* trigonal tellurium, at 4.5 GPa: vdW-DF-C09 average volume per atom 29.7 A^3/atom [experiment: Te (P3221) at ambient pressure: volume = 33.77 Å³/atom (diffraction)]
* GaSc<sub>4</sub>N<sub>5</sub> in #87: DFT (PBEsol) average volume per atom 10.9 A^3/atom
* SrPbSn<sub>2</sub>O<sub>6</sub> in #123: r2SCAN meta-GGA a-axis length 4.068 Å, lattice parameter c 8.137 Å, crystal density 7.749 g/cm3, mean nearest-neighbour distance 2.199 Å
* PdSbI in #29, -4.5% biaxial strain in the (001) plane: PBE+D3(BJ) (remark: doubtful) energy relative to the unstrained structure 27.10 meV/atom
* cadmium(II) telluride in #194: DFT (PBEsol) DOS near E<sub>F</sub> (about ±0.2 eV) 0.217 states/eV per atom, ⟨v<sub>F</sub>⟩ 4.857 10⁵ m/s
* Pb<sub>2</sub>SeTe in #99, +1% uniaxial strain along [001]: GFN1-xTB (tight binding) (remark: without LO-TO splitting) highest phonon wavenumber at q = 0 (without LO–TO splitting) 154 cm⁻¹
* TaWMo in #42: MACE-MPA-0 (machine-learned potential) average volume per atom 16.6 A^3/atom
* Ga<sub>5</sub>PSb<sub>4</sub> in #160: PET-OMAD-S (machine-learned potential) enthalpy of formation -0.14 eV per atom
* TaPbSe2 in P-6m2, -2% uniaxial strain along [11-20]: r2SCAN meta-GGA average volume per atom 24.2 A^3/atom [experiment: unstrained TaPbSe2 (P-6m2): volume = 23.96 Å³/atom (diffraction)]
* Ta<sub>2</sub>CSi in #59: r2SCAN meta-GGA average volume per atom 14.0 A^3/atom
* half-Heusler niobium iron antimonide: MS2 calculated E<sub>gap</sub> 0.72 eV [experiment: band gap = 0.51 eV (at an unstated temperature, from high-temperature transport measurements)]
* Ga<sub>4</sub>N<sub>2</sub>PAs in #156: PW91 DOS near E<sub>F</sub> (about ±0.2 eV) 0.072 states/eV per atom